Calculated properties

crystal & space group & case & functional & remark & result & experiment \\
\hline
orthorhombic Ti2W5 & No. 69 & uniaxial [001] strain of +1.5%, laterally clamped & DFT-PBEsol & - & calculated Eg 0.00 eV & - \\
Mo4Mn2TlO17 & P-3m1 & - & PBE+U & - & E_form -1.78 eV per atom & - \\
cubic cadmium selenide & No. 216 & - & r²SCAN+D4 & - & G_VRH 14.72 GPa; Young's modulus (Voigt–Reuss–Hill average) 40.46 GPa; elastic stiffness constant C11 64.31 GPa; elastic stiffness constant C12 48.30 GPa; elastic stiffness constant C44 22.12 GPa & CdSe (F-43m): Young's modulus 53 GPa (film, on GaSb (211)B substrate, nanoindentation); CdSe (P63mc): shear modulus 15.3 GPa \\
monoclinic Ag4PdNiSn2 & No. 6 & +3% biaxial strain parallel to (001), zero out-of-plane strain & DFT-PBEsol & - & average nearest-neighbor distance ⟨dNN⟩ 2.839 Å; min. Sn–1NN distance 2.795 Å; distance from Sn to its farthest first-shell neighbor 3.043 Å & - \\
TaMoS4 & Pm & -2.4% biaxial strain in the (001) plane & PBE+D3(BJ) & - & mean atomic volume 17.1 A^3/atom & - \\
BaSrTi2O6 & I4mm & -2% uniaxial strain along [100] & rigid-ion Morse (force field) & doubtful & strain energy Es 3.940 meV per atom; axial stress under uniaxial loading (tensile positive) -5.146 GPa & - \\
cubic aluminum arsenide & - & - & PBE+D3(BJ) & - & E_form -0.44 eV per atom & formation enthalpy -116.3 kJ/mol (298.15 K) \\
hexagonal VMnFe4 & No. 187 & biaxially strained by +3% in the (0001) plane & DFT (r2SCAN) & doubtful & magnetic moment per atom 1.81 μ_B/atom & - \\
beta-titanium & - & - & DFT (r2SCAN) & - & calculated density 4.446 g/cm³; average nearest-neighbor distance ⟨dNN⟩ 2.853 Å; lattice constant a 3.294 Å; average distance from the Ti site to its 8 nearest neighbors 2.853 Å & density 4.32 g/cm³ (β, bcc, high-temperature phase, actual measurement temperature unclear), a = 3.32 Å (bcc) \\
orthorhombic InGa2P2As & No. 44 & -2.4% uniaxial strain parallel to [100] & MACE-MPA-0 (machine-learned potential) & - & strain energy Es 4.060 meV per atom; axial stress under uniaxial loading (tensile positive) -2.302 GPa & - \\
cubic Ni2Zn3Si & No. 227 & under 3 GPa & RPBE & doubtful & DOS within ~0.4 eV of EF 0.310 states/eV per atom & - \\
tetragonal B12PbSn & No. 123 & under 3 GPa & PW91 & doubtful & electron band mass 0.27 m0 & - \\
orthorhombic SrPbZr2O6 & No. 25 & lattice fixed to that of CaPbZr2O6 & PBE0@PBE & - & calculated direct band gap 5.701 eV & - \\
monoclinic Ga4P3As & No. 8 & +1.5% uniaxial strain parallel to [010] & revPBE+D3(BJ) & - & electron band mass 0.10 m0 & - \\
monoclinic Hf5CN4 & No. 12 & -1.5% uniaxial strain parallel to [010] & DFT-PBEsol & - & DOS within ~0.2 eV of EF 0.274 states/eV per atom & - \\
trigonal Ni2AuInBi & No. 156 & - & DFT-PBEsol & - & mean atomic volume 17.7 A^3/atom & - \\
antifluorite lithium oxide & - & under 4.5 GPa & GLLB-SC & - & electron band mass 0.57 m0 & - \\
orthorhombic NbWTi2O8 & No. 44 & -1% uniaxial strain parallel to [010] & DFT-PBE & - & DOS within ~0.4 eV of EF 0.607 states/eV per atom; strain energy Es 1.396 meV per atom; axial stress under uniaxial loading (tensile positive) -3.731 GPa & - \\
InAl2AsSb2 & Cm & on the lattice of GaAl2AsSb2 & HSE06@PBE & - & calculated direct band gap 1.359 eV & - \\
monoclinic ZrSnO4 & No. 5 & biaxially strained by +1% in the (001) plane & HSE06@PBE & - & calculated direct band gap 4.316 eV & - \\
orthorhombic TiSi2O6 & No. 21 & - & DFT-PBE & - & orientationally averaged effective hole mass (harmonic average) 2.126 m0 & - \\
orthorhombic Sr3Co8C6 & No. 69 & - & DFT-PBE & - & mean atomic volume 11.2 A^3/atom & - \\
rhombohedral Mn3Co3Ga2 & No. 166 & biaxially strained by -1.2% in the (0001) plane & DFT-PBE & doubtful & DOS within ~0.2 eV of EF 0.655 states/eV per atom; spin polarisation in the vicinity of the Fermi level 11.12 %; largest atomic spin magnetic moment 3.089 Bohr magnetons; strain energy Es 4.068 meV per atom; direction-averaged in-plane stress σip (positive for tension) -4.405 GPa & - \\
orthorhombic Ir3Pt & No. 65 & +1.6% uniaxial strain parallel to [100] & DFT-PBE & - & DOS within ~0.2 eV of EF 1.308 states/eV per atom; strain energy Es 5.069 meV per atom; axial stress under uniaxial loading (tensile positive) 6.502 GPa & - \\
cubic Al4SbP3 & No. 215 & uniaxial [001] strain of +2%, laterally clamped & GFN1-xTB (tight binding) & without LO-TO splitting & ω_max(Γ) 368 cm-1 & - \\
thortveitite-type indium germanate & No. 12 & +1% uniaxial strain parallel to [001] & PET-OMat-S (machine-learned potential) & without LO-TO splitting & ω_max(Γ) 949 cm-1 & - \\
hexagonal manganese diboride & No. 191 & - & MACE-MPA-0 (machine-learned potential) & not the ground state & mean atomic volume 7.1 A^3/atom & volume 7.93 Å³/atom (diffraction) \\
AuHgPb8 & C222 & +3% biaxial strain in the (010) plane, other dimensions held & DFT-PBE & - & direction-averaged in-plane stress σip (positive for tension) 1.826 GPa & - \\
orthorhombic NbCoCu & No. 74 & biaxially strained by -0.8% in the (001) plane & DFT-PBEsol & - & mean atomic volume 12.7 A^3/atom & - \\
trigonal Al4Se3S & No. 156 & - & optB88-vdW & - & orientationally averaged effective hole mass (harmonic average) 0.447 m0 & - \\
Sr2BiNbO6 & Amm2 & - & DFT-PBEsol & - & E_form -2.42 eV per atom & - \\
In2Sb2PAs3 & Pmm2 & +1.12% shear strain between [010] and [001] & DFT-PBEsol & doubtful & DOS within ~0.2 eV of EF 0.278 states/eV per atom & - \\